First-principles data

Task: estimate the r2SCAN+U result for Cu2NiSiO5 [C2/m, #12] (remark: without LO-TO splitting).
Answer: highest optical phonon frequency at Γ 971 cm-1

Q: What does r2SCAN+rVV10 give for Sr2CaAs2 [Ibam] (remark: without LO-TO splitting)?
A: The highest optical phonon frequency at Γ is 283 cm-1.

Q: What does r2SCAN+rVV10 give for LiTcO4·3H2O [P63mc, #186] (remark: without LO-TO splitting)?
A: The highest optical phonon frequency at Γ is 3618 cm-1.

Task: estimate the r2SCAN+rVV10 result for Al2SbP [I-42d, #122] (remark: without LO-TO splitting).
Answer: highest optical phonon frequency at Γ 423 cm-1

Task: estimate the r²SCAN result for TiCr5Ga2 [P-4m2] (remark: without LO-TO splitting).
Answer: highest optical phonon frequency at Γ 293 cm-1

Q: What does r²SCAN give for SnIrSe [P21/c] (remark: without LO-TO splitting)?
A: The highest optical phonon frequency at Γ is 267 cm-1.

Q: What does r2SCAN+rVV10 give for nitrogen(III) oxide [P212121, #19] (remark: without LO-TO splitting)?
A: The highest optical phonon frequency at Γ is 1951 cm-1.

Q: What does r2SCAN+U give for sodium vanadium oxyphosphate [Pnma, #62] (remark: without LO-TO splitting)?
A: The highest optical phonon frequency at Γ is 1134 cm-1.

Task: estimate the r²SCAN result for Y2CF2 [P-3m1, #164] (remark: without LO-TO splitting).
Answer: highest optical phonon frequency at Γ 550 cm-1

Q: What does r²SCAN give for Ca10(PO4)6Te [P-3, #147] (remark: without LO-TO splitting)?
A: The highest optical phonon frequency at Γ is 1119 cm-1.

Experimentally, GdVO4 (I41/a) has a highest zone-centre phonon of 830 cm⁻¹ (Raman).
Q: What does r²SCAN give for gadolinium orthovanadate [I41/a, #88] (remark: without LO-TO splitting)?
A: The highest optical phonon frequency at Γ is 847 cm-1.

Q: What does r²SCAN give for Zr5ZnSb3 [P63/mcm, #193] (remark: without LO-TO splitting)?
A: The highest optical phonon frequency at Γ is 260 cm-1.